Computed values

When SnGeSi22 (P1) is calculated with r2SCAN (remark: doubtful: it includes the strain energy of another functional's geometry), the mixing energy relative to GeSi11 and SnSi11 in the Cm structure is 0.806 meV atom⁻¹. We ran PBE on NiAgCu2 (P-3m1) and found that its calculated bandgap is 0.00 eV. When the (110) surface of Ni2Au3Al3 (P4mm) (4.6 Å film) is calculated with PET-OMat-S (machine-learned potential), the specific surface energy is 0.81 J m-2. We ran HSE06@PBE on the (111) surface of C (Fd-3m) (14.4 Å film, hydrogen-capped) and found that its calculated E_g (direct) is 3.323 eV. Experiment gives bulk C (diamond, Fd-3m) a smallest direct gap of 7.3 eV. When the (110) surface of WMoSi4 (P4/mmm) (6.8 Å film) is calculated with optB88-vdW, the electron work function is 4.40 eV. When the (1 1 0) surface plane of chalcopyrite silver indium selenide (6.6 Å film) is calculated with PET-MAD-S 1.6+D3(BJ) (machine-learned potential), the specific surface energy is 0.47 J m-2. We ran HSE06 on the (11-20) surface plane of CuPt-type InAlP2 (16.2 Å film) and found that its calculated bandgap is 1.91 eV. Experimentally, In0.5Al0.5P (zincblende random alloy, F-43m) has a smallest direct gap of 2.6 eV (film, low-temperature optical absorption). We ran PBEsol on the (111) surface of Sc3In (Pm-3m) (10.3 Å film) and found that its calculated bandgap is 0.00 eV. When the (11-20) surface of Hg2PBr (R3m) (4.3 Å film) is calculated with PET-OMat-S (machine-learned potential), the specific surface energy is 0.01 J m-2. We ran r2SCAN on C substituting for N (site 2 of 6) in In2Ga3AlN6 (P3m1) (1 in 18) and found that its substitution energy E_sub is 3.82 eV. We ran PBEsol on the (100) surface of TaWMoSi6 (Fmm2) (6.8 Å film) and found that its electron work function is 4.29 eV. When the neutral hydrogen interstitial in Y2ScAlO6 (P-6m2) (30-atom cell) is calculated with PBEsol, the total spin moment per cell is 1 μB. We ran AM05 on a neutral silicon vacancy defect in HfSiO4 (hafnium silicate) (F-43m) (24-atom cell, from the pure elements) (remark: doubtful: it includes the strain energy of another functional's geometry) and found that its defect formation energy is 16.40 eV. When the (0 1 0) surface plane of NiSi (nickel monosilicide) (Pmmn) (8.2 Å film) is calculated with PBEsol, the nearest-neighbor distance averaged over all atoms is 2.305 Å, the slab thickness d between the centres of the outermost atoms is 6.527 Å and the min. internuclear distance is 2.264 Å. When the (1 0 0) surface plane of Hg3SeTe2 (I-4m2) (9.0 Å film) is calculated with PBE, the valence band maximum below the vacuum level is 4.95 eV. When CuFeCl4 (C2/m) is calculated with rev-vdW-DF2, the E_form is -0.77 eV/atom. When Mo2ReS3Se3 (Cm) is calculated with optB88-vdW (remark: doubtful: it includes the strain energy of another functional's geometry), the E_form is -0.64 eV/atom. We ran PET-OMat-S (machine-learned potential) on the (11-20) surface of Mg4SSe3 (P-6m2) (4.5 Å film) and found that its specific surface energy is 0.38 J m-2. We ran PBE+D3(BJ) on rhombohedral bismuth selenide and found that its unit cell dimension a is 4.141 Å, its lattice constant c is 28.38 Å, its D_calc is 7.742 g cm⁻³, its nearest-neighbor distance averaged over all atoms is 2.903 Å and its mean interlayer distance is 9.459 Å. When Bi2Se3 (R-3m) is measured, a = 4.14 Å and the density is 7.51 g/cm³ (tetradymite). When the (0001) surface of α-quartz SiO2 (P3221) (9.2 Å film) is calculated with LDA, the valence band maximum below the vacuum level is 8.67 eV. Experiment gives SiO2 (amorphous) an ionisation energy of 9.4 eV. When a potassium-on-barium substitution (site 1 of 2) in Ba3ZrSn2O9 (P4/mmm) (1 in 6) is calculated with PBE (remark: doubtful), the total spin moment per cell is 0.408 μB and the largest atomic spin magnetic moment is 0.029 μB. We ran LDA on a nanosheet of AlIn3Se4 (P1) (2 layers) (remark: doubtful) and found that its CBM depth below vacuum is 4.08 eV. We ran HSE03 on a nanosheet of Bi2OS2 and found that its CBM depth below vacuum is 3.97 eV. We ran r2SCAN on GaAl4P5 (Imm2) and found that its E_form is -0.70 eV/atom. We ran rev-vdW-DF2 on a nanosheet of orthorhombic palladium disulfide (Pbca) (1 layer) and found that its cleaving energy is 0.42 J m-2. When a titanium-on-manganese substitution in MnPtGa (P6_3/mmc) (8.33% Ti) is calculated with LDA, the average DOS within approximately ±0.4 eV of the Fermi level is 0.596 states/eV per atom, the near-E_F spin polarization is -20.59 %, the total spin moment per cell is 33.93 μB and the largest atomic spin magnetic moment is 3.049 μB. We ran LDA on ZrSeTe (P3m1) and found that its average DOS within approximately ±0.2 eV of the Fermi level is 0.266 states/eV per atom and its avg. Fermi velocity v_F is 4.241 10⁵ m/s. We ran LDA on InGa4P3As2 (Cm) (remark: doubtful: it includes the strain energy of another functional's geometry) and found that its E_form is -0.33 eV/atom. We ran LAK on Fe2PdCo3Ni3 (P31m) (remark: doubtful: it includes the strain energy of another functional's geometry) and found that its mixing energy relative to FeCoNi and PdCoNi in the P3m1 structure is -15.00 meV atom⁻¹. When the (0 1 0) surface plane of BaSr (Cmmm) (13.4 Å film) is calculated with revPBE+D3(BJ) (remark: doubtful: it includes the strain energy of another functional's geometry), the specific surface energy is 0.46 J m-2. When the neutral lithium interstitial in 1T-titanium diselenide (27-atom cell, Se-rich) is calculated with LDA (remark: doubtful: it includes the strain energy of another functional's geometry), the defect formation energy is -1.80 eV. When the (1 0 0) surface plane of WPt3 (I4/mmm) (7.8 Å film) is calculated with LDA (remark: doubtful: it includes the strain energy of another functional's geometry), the specific surface energy is 2.80 J m-2.